Calculated properties

At the HISS level, a slab cut parallel to the (001) plane of AgPt5Mg6 (about 14 Å thick ({101} on the underlying tetragonal axes), with Cd for the outermost Mg) shows a theoretical electronic band gap of 0.00 eV.
At the r²SCAN level, BZrN2Cl (space group I-4m2, no. 119) shows a theoretical electronic band gap of 2.98 eV.
According to HSE12s, the (11-20) surface of Cu2ThP2 (space group P-3m1, no. 164) (4.0 Å film) has a theoretical electronic band gap of 0.98 eV.
According to r²SCAN, beta-gallium sesquiselenide has a theoretical electronic band gap of 1.60 eV. In experiments on it, the band gap is 1.98 eV (β, 300 K, electrical).
According to HISS, ReCs2FBr5 (space group I4mm, no. 107) (remark: not the ground state) has a theoretical electronic band gap of 3.57 eV.
According to HSE, the (001) surface of aluminum(III) oxide (space group P21/c, no. 14) (5.0 Å film) has a theoretical electronic band gap of 5.56 eV. Experiment gives bulk Al2O3 (phase not stated) a band gap of 9.0 eV (approximate).
At the HISS+SOC level, Y2Sc5N7 (space group C2/m) shows a theoretical electronic band gap of 1.52 eV.
At the HSE06+D3 level, HBiSe2O6 (space group Cc, no. 9) shows a theoretical electronic band gap of 5.07 eV.
At the r²SCAN level, the (110) surface of PdLa3 (space group Cmcm, no. 63) (7.3 Å film) shows a theoretical electronic band gap of 0.00 eV.
According to HSE, the (001) surface of IrRu (space group Pmma, no. 51) (9.4 Å film) has a theoretical electronic band gap of 0.00 eV.
According to HSE, the (100) surface of In6Rh4La (space group I-42m, no. 121) (10.3 Å film) has a theoretical electronic band gap of 0.00 eV.
According to r²SCAN, the (001) surface of rock-salt strontium monosulfide (9.0 Å film) has a theoretical electronic band gap of 3.01 eV. In experiments on bulk SrS (Fm-3m), the band gap is 4.1 eV.